DFT results

Compound, Space group, Case, Method, Result, measured
ReVS₃Te, "P3m1, trigonal", -, HSE06+D3(BJ), G_VRH 56.99 GPa; Hill Young's modulus EH 137.5 GPa; single-crystal elastic constant C11 220.1 GPa; single-crystal elastic constant C12 36.56 GPa; single-crystal elastic constant C13 30.05 GPa; single-crystal elastic constant C33 108.4 GPa, -
Bi2SeO6, Ccce, -, MACE-MPA-0 (machine-learned potential), G_VRH 41.62 GPa; Hill Young's modulus EH 113.2 GPa; Poisson's ratio νH in the Hill approximation 0.360; polycrystalline longitudinal sound velocity 5.011 km s⁻¹; polycrystalline transverse sound velocity 2.341 km s⁻¹; Debye temperature ΘD from the average sound velocity 322.5 K, -
GaAu₃Ca₂, "Pmm2, orthorhombic", -, PBEsol, G_VRH 21.50 GPa; Hill Young's modulus EH 58.06 GPa; Poisson's ratio νH in the Hill approximation 0.351; polycrystalline longitudinal sound velocity 3.133 km s⁻¹; polycrystalline transverse sound velocity 1.503 km s⁻¹; Debye temperature ΘD from the average sound velocity 180.8 K, -
Sc₃Rb₂KTe₆, "Cm, monoclinic", -, PET-OMat-S (machine-learned potential), G_VRH 16.64 GPa; Hill Young's modulus EH 41.89 GPa; Γ-point frequency of the computational cell's topmost phonon branch 228.2 1/cm; RbScTe₂–KScTe₂ mixing energy (R3m endmembers as reference) 1.905 meV per atom; Poisson's ratio νH in the Hill approximation 0.259; polycrystalline longitudinal sound velocity 3.382 km s⁻¹, -
TiHfMg₂O₆, "R3, rhombohedral", -, PBEsol, G_VRH 89.23 GPa; Hill Young's modulus EH 228.4 GPa; Γ-point frequency of the computational cell's topmost phonon branch 759.9 1/cm; MgTiO₃–MgHfO₃ mixing energy (R3c endmembers as reference) 13.48 meV per atom; Poisson's ratio νH in the Hill approximation 0.280; polycrystalline longitudinal sound velocity 7.133 km s⁻¹, -
MgGa2Se4, P-42m, -, PBEsol+D3(BJ)-ATM, G_VRH 20.20 GPa; Hill Young's modulus EH 52.63 GPa; single-crystal elastic constant C11 67.43 GPa; single-crystal elastic constant C12 49.94 GPa; single-crystal elastic constant C13 30.63 GPa, -
PbSn₅As₆, "Cm, monoclinic", -, rVV10, G_VRH 18.30 GPa; Hill Young's modulus EH 46.45 GPa; Poisson's ratio νH in the Hill approximation 0.269, -
InHf2Ti, P4/mmm, -, PET-MAD-S 1.6 (machine-learned potential), G_VRH 47.36 GPa; Hill Young's modulus EH 121.6 GPa; single-crystal elastic constant C11 171.5 GPa; single-crystal elastic constant C12 31.66 GPa; single-crystal elastic constant C13 74.09 GPa; single-crystal elastic constant C33 139.6 GPa, -
Mo3WO6, R3, -, PBEsol, G_VRH 174.4 GPa; Hill Young's modulus EH 438.5 GPa; Γ-point frequency of the computational cell's topmost phonon branch 726.4 1/cm; Mo₂O₃–W₂O₃ mixing energy (R-3c endmembers as reference) -7.088 meV per atom; Poisson's ratio νH in the Hill approximation 0.257; polycrystalline longitudinal sound velocity 7.652 km s⁻¹, -
Fe₂Nb₅Ta, "I4/mmm, tetragonal", -, PET-OMat-S (machine-learned potential), G_VRH 44.22 GPa; Hill Young's modulus EH 123.0 GPa; single-crystal elastic constant C11 249.3 GPa; single-crystal elastic constant C12 162.7 GPa; single-crystal elastic constant C13 150.6 GPa; single-crystal elastic constant C33 258.1 GPa, -
AuPdCaP₂, "I-4m2, tetragonal", -, PET-OMat-S (machine-learned potential), G_VRH 26.19 GPa; Hill Young's modulus EH 72.04 GPa; single-crystal elastic constant C11 146.2 GPa; single-crystal elastic constant C12 57.29 GPa; single-crystal elastic constant C13 77.71 GPa; single-crystal elastic constant C33 153.9 GPa, -
BaSeI, Immm, -, PET-MAD-S 1.6 (machine-learned potential), G_VRH 8.46 GPa; Hill Young's modulus EH 21.92 GPa; Poisson's ratio νH in the Hill approximation 0.296; polycrystalline longitudinal sound velocity 2.528 km s⁻¹; polycrystalline transverse sound velocity 1.360 km s⁻¹; Debye temperature ΘD from the average sound velocity 130.5 K, -
PdFe₂, "Cmmm, orthorhombic", -, MACE-MPA-0 (machine-learned potential), G_VRH 49.29 GPa; Hill Young's modulus EH 133.4 GPa; Poisson's ratio νH in the Hill approximation 0.353; polycrystalline longitudinal sound velocity 4.899 km s⁻¹; polycrystalline transverse sound velocity 2.333 km s⁻¹; Debye temperature ΘD from the average sound velocity 329.5 K, -
Zn₂MgAsClI₂, "Pm, monoclinic", -, PET-OMAD-S+D3(BJ) (machine-learned potential), G_VRH 12.28 GPa; Hill Young's modulus EH 32.32 GPa; Γ-point frequency of the computational cell's topmost phonon branch 318.3 1/cm; Zn₃AsClI₂–Mg₃AsClI₂ mixing energy (Pm endmembers as reference) -44.15 meV per atom; Poisson's ratio νH in the Hill approximation 0.316; polycrystalline longitudinal sound velocity 3.197 km s⁻¹, -
Li₂AgAsS₄, "I-42m, tetragonal", -, PET-OMAD-S (machine-learned potential), G_VRH 12.40 GPa; Hill Young's modulus EH 33.72 GPa; single-crystal elastic constant C11 58.66 GPa; single-crystal elastic constant C12 40.22 GPa; single-crystal elastic constant C13 31.79 GPa; single-crystal elastic constant C33 44.11 GPa, -
Ga₃PtLa₂, "Imm2, orthorhombic", -, PET-OMAD-S (machine-learned potential), G_VRH 24.78 GPa; Hill Young's modulus EH 67.28 GPa; Poisson's ratio νH in the Hill approximation 0.357; polycrystalline longitudinal sound velocity 3.666 km s⁻¹; polycrystalline transverse sound velocity 1.727 km s⁻¹; Debye temperature ΘD from the average sound velocity 204.3 K, -
cubic TaKO₃, -, initial space group: Pm-3m, r²SCAN, G_VRH 135.0 GPa; Hill Young's modulus EH 333.6 GPa; single-crystal elastic constant C11 462.9 GPa; single-crystal elastic constant C12 84.03 GPa; single-crystal elastic constant C44 107.3 GPa, "shear modulus 124 GPa, Young's modulus 316 GPa, C11 434.4 GPa (cubic perovskite, single crystal, Brillouin scattering), C12 102.7 GPa (cubic perovskite, single crystal, Brillouin scattering), C44 107.1 GPa"
SnTi2Te6, C2/m, -, rVV10, G_VRH 10.36 GPa; Hill Young's modulus EH 27.87 GPa; Poisson's ratio νH in the Hill approximation 0.345, -
HfTiCAs, "P-6m2, hexagonal", -, PET-OMat-S (machine-learned potential), G_VRH 104.0 GPa; Hill Young's modulus EH 258.3 GPa; single-crystal elastic constant C11 266.5 GPa; single-crystal elastic constant C12 97.78 GPa; single-crystal elastic constant C13 118.2 GPa; single-crystal elastic constant C33 303.2 GPa, -
MoSi2-type PdZr₂, -, -, PET-OMAD-S (machine-learned potential), G_VRH 40.01 GPa; Hill Young's modulus EH 108.2 GPa; single-crystal elastic constant C11 176.7 GPa; single-crystal elastic constant C12 98.97 GPa; single-crystal elastic constant C13 110.9 GPa; single-crystal elastic constant C33 124.2 GPa, -
Cs2AgSb, Cmcm, -, Hartree-Fock, G_VRH 4.53 GPa; Hill Young's modulus EH 11.96 GPa; Γ-point frequency of the computational cell's topmost phonon branch 156.9 1/cm; Poisson's ratio νH in the Hill approximation 0.321; polycrystalline longitudinal sound velocity 2.066 km s⁻¹; polycrystalline transverse sound velocity 1.061 km s⁻¹, -
kesterite ZnAg₂SiS₄, -, -, PET-OMat-S (machine-learned potential), G_VRH 20.72 GPa; Hill Young's modulus EH 55.87 GPa; single-crystal elastic constant C11 83.91 GPa; single-crystal elastic constant C12 54.28 GPa; single-crystal elastic constant C13 51.06 GPa; single-crystal elastic constant C33 73.98 GPa, -
Ge₄SeTe₃, "Cmmm, orthorhombic", -, PET-MAD-S 1.6 (machine-learned potential), G_VRH 37.56 GPa; Hill Young's modulus EH 90.78 GPa; Poisson's ratio νH in the Hill approximation 0.208; polycrystalline longitudinal sound velocity 4.090 km s⁻¹; polycrystalline transverse sound velocity 2.482 km s⁻¹; Debye temperature ΘD from the average sound velocity 277.0 K, -
HgCd₃Te₄, "P-4m2, tetragonal", -, PET-OMAD-S (machine-learned potential), G_VRH 12.48 GPa; Hill Young's modulus EH 33.91 GPa; single-crystal elastic constant C11 60.69 GPa; single-crystal elastic constant C12 24.32 GPa; single-crystal elastic constant C13 35.34 GPa; single-crystal elastic constant C33 49.23 GPa, -
Al₂HgSe₂Te₂, "C2, monoclinic", -, PET-OMat-S (machine-learned potential), G_VRH 16.97 GPa; Hill Young's modulus EH 42.47 GPa; Poisson's ratio νH in the Hill approximation 0.251; polycrystalline longitudinal sound velocity 3.132 km s⁻¹; polycrystalline transverse sound velocity 1.805 km s⁻¹; Debye temperature ΘD from the average sound velocity 191.2 K, -
CsRbS, P42/mmc, -, PET-OMAD-S (machine-learned potential), G_VRH 3.94 GPa; Hill Young's modulus EH 10.99 GPa; single-crystal elastic constant C11 23.24 GPa; single-crystal elastic constant C12 16.61 GPa; single-crystal elastic constant C13 12.83 GPa; single-crystal elastic constant C33 28.00 GPa, -
ZnCu₂CdO₄, "P-42m, tetragonal", -, MACE-MPA-0 (machine-learned potential), G_VRH 28.24 GPa; Hill Young's modulus EH 76.84 GPa; Γ-point frequency of the computational cell's topmost phonon branch 489.5 1/cm; Poisson's ratio νH in the Hill approximation 0.361; polycrystalline longitudinal sound velocity 4.520 km s⁻¹; polycrystalline transverse sound velocity 2.111 km s⁻¹, -
SnCu₂MgTe₄, "I-4, tetragonal", -, PET-MAD-S 1.6 (machine-learned potential), G_VRH 16.82 GPa; Hill Young's modulus EH 44.92 GPa; single-crystal elastic constant C11 58.46 GPa; single-crystal elastic constant C12 38.62 GPa; single-crystal elastic constant C13 39.15 GPa; single-crystal elastic constant C33 57.53 GPa, -
In2AlP2Sb, Cm, -, PBEsol, G_VRH 30.79 GPa; Hill Young's modulus EH 79.28 GPa; Poisson's ratio νH in the Hill approximation 0.288; empirical-model Hv 4.649 GPa; polycrystalline longitudinal sound velocity 4.712 km s⁻¹, -
Al₅P₂As₂Sb, "Imm2, orthorhombic", -, PET-OMAD-S (machine-learned potential), G_VRH 35.56 GPa; Hill Young's modulus EH 90.95 GPa; Poisson's ratio νH in the Hill approximation 0.279; empirical-model Hv 5.370 GPa; polycrystalline longitudinal sound velocity 5.844 km s⁻¹; polycrystalline transverse sound velocity 3.237 km s⁻¹, -
Fe₄SiGe₃, "Im-3m, cubic", -, vdW-DF2, G_VRH 27.34 GPa; Hill Young's modulus EH 77.24 GPa; Γ-point frequency of the computational cell's topmost phonon branch 266.0 1/cm; FeSi–FeGe mixing energy (Pm-3m endmembers as reference) 33.61 meV per atom; Poisson's ratio νH in the Hill approximation 0.413; polycrystalline longitudinal sound velocity 4.896 km s⁻¹, -
Ti4Pt4Ge3Si, Pmm2, -, PET-OMat-S (machine-learned potential), G_VRH 60.42 GPa; Hill Young's modulus EH 160.5 GPa; Poisson's ratio νH in the Hill approximation 0.329; polycrystalline longitudinal sound velocity 4.984 km s⁻¹; polycrystalline transverse sound velocity 2.518 km s⁻¹; Debye temperature ΘD from the average sound velocity 322.6 K, -